At the PET-OMat-S (machine-learned potential) level, Ta2N (space group P-3m1) (remark: without LO-TO splitting) shows a highest-frequency Γ mode without LO–TO splitting of 547 cm^-1.

According to MEAM (force field), 3C-SiC (-1% [001] uniaxial strain) (remark: without LO-TO splitting) has a highest-frequency Γ mode without LO–TO splitting of 1148 cm^-1. Measurements on unstrained SiC (3C (zinc blende), F-43m) find a highest zone-centre phonon of 797.5 cm⁻¹ (292 K, FTIR reflectance).

At the LDA+SOC level, NaCl-type ScSe (remark: without LO-TO splitting) shows a highest-frequency Γ mode without LO–TO splitting of 257 cm^-1.

At the DFT-PBEsol level, ordered In0.5Al0.5N (space group P3m1) (remark: without LO-TO splitting) shows a highest-frequency Γ mode without LO–TO splitting of 709 cm^-1.

At the DFT-PBEsol level, InSc2AlN4 (space group P-4m2) (remark: without LO-TO splitting) shows a highest-frequency Γ mode without LO–TO splitting of 670 cm^-1.

According to DFT-PBE, LaCsS2 (space group R-3m) ((0001) biaxial strain, ε = +1%) (remark: without LO-TO splitting) has a highest-frequency Γ mode without LO–TO splitting of 232 cm^-1.

At the MACE-MPA-0 (machine-learned potential) level, EuSnN2 (space group P3m1) (remark: without LO-TO splitting) shows a highest-frequency Γ mode without LO–TO splitting of 521 cm^-1.

According to DFT-r2SCAN, Pt3Ta (space group Pm-3m) (remark: without LO-TO splitting) has a highest-frequency Γ mode without LO–TO splitting of 159 cm^-1.